When LaYB4C4 [P4/m] is calculated with PBEsol, the density of states within about 0.2 eV of the Fermi level is 0.191 states/eV per atom.

We ran PBE on PdCoO2 delafossite and found that its volume is 10.6 Å³/atom.

When Sn5Ge7 [C2] is calculated with HSE06, the calculated band gap is 0.22 eV.

We ran MACE-MPA-0 (machine-learned potential) on ScAl2Sb3 [P-6m2] and found that its elastic constant C44 is 29.00 GPa.

When paraelectric hexagonal ScMnO3 is calculated with r2SCAN (remark: doubtful: it includes the strain energy of another functional's geometry), the formation energy is -2.97 eV/atom.

We ran AM05 on Ti3Nb2Ru5 [P2/m] (remark: doubtful: it includes the strain energy of another functional's geometry) and found that its formation energy is -0.53 eV/atom.

We ran LDA on PtAs2 [C2/c] and found that its elastic Debye temperature is 291.6 K. Experiment gives PtAs2 (Pa-3) a Debye temperature of 325 K (approximate).

We ran GFN1-xTB (tight binding) on InN (-2.25% biaxial strain in the (0001) plane, other dimensions held) (remark: without LO-TO splitting) and found that its highest zone-center phonon is 453 cm-1. Measurements on InN (F-43m) find a highest zone-centre phonon of 457 cm⁻¹ (film, Raman scattering).

We ran optB88-vdW on ZrTiS2Se2 [P3m1] (-1.5% biaxial strain in the (0001) plane) and found that its calculated band gap is 0.00 eV.

We ran PBE on PbRuAs2 [R3m] (remark: doubtful: it includes the strain energy of another functional's geometry) and found that its formation energy is 0.23 eV/atom.

We ran r2SCAN on TiNbC2 [P-6m2] and found that its density of states within about 0.2 eV of the Fermi level is 0.561 states/eV per atom and its mean Fermi velocity is 3.127 10⁵ m/s.

When Al8P3NAs4 [R3m] is calculated with HSEsol, the calculated smallest direct gap is 0.343 eV.

We ran r2SCAN on InPO4 [Pnma] (-1.2% uniaxial strain along [010]) and found that its volume is 12.4 Å³/atom. When unstrained InPO4 (Cmcm) is measured, the volume is 11.75 Å³/atom (diffraction).

We ran r2SCAN+rVV10 on PbGeMo2Te6 [R3] (remark: doubtful: it includes the strain energy of another functional's geometry) and found that its formation energy is -0.09 eV/atom.

When Cs6OCl4 [R-3c] is calculated with LDA, the calculated smallest direct gap is 1.830 eV.

We ran PET-MAD-S 1.6 (machine-learned potential) on BaI2 [Fm-3m] and found that its longitudinal speed of sound in a polycrystal is 2.571 km/s, its transverse speed of sound in a polycrystal is 1.200 km/s and its elastic Debye temperature is 111.0 K.

We ran HSE06@PBE on Ga8SeS7 [P3m1] (at 0.5 GPa) and found that its calculated smallest direct gap is 2.377 eV.

When Zn7S6Se [Imm2] is calculated with MACE-MPA-0 (machine-learned potential), the lowest optical phonon at the zone centre (negative if imaginary) is 46.01 cm⁻¹.

When BaSrTi2O6 [I4mm] (-1.2% biaxial strain in the (001) plane) is calculated with r2SCAN, the lattice constant a is 5.521 Å, the lattice constant c is 8.102 Å, the density is 5.603 g/cm³, the mean distance to the nearest neighbour is 2.074 Å, the shortest distance from O to its first shell of neighbours is 1.859 Å and the longest distance from O to its first shell of neighbours is 2.192 Å.

We ran RPBE on YInN2 [P4/mmm] and found that its bulk modulus is 141 GPa.

When Pb2NbZrO6 [P4/mmm] is calculated with PBE, the density of states at the Fermi level is 0.392 states/eV per atom.

We ran LDA on InGaTe2 [P3m1] and found that its volume is 30.8 Å³/atom.

When ScIn2AlO6 [R3] is calculated with PBEsol, the formation energy is -2.48 eV/atom.

We ran MEAM (force field) on NiPt [P2] (-1.6% uniaxial strain along [001]) and found that its volume is 13.0 Å³/atom.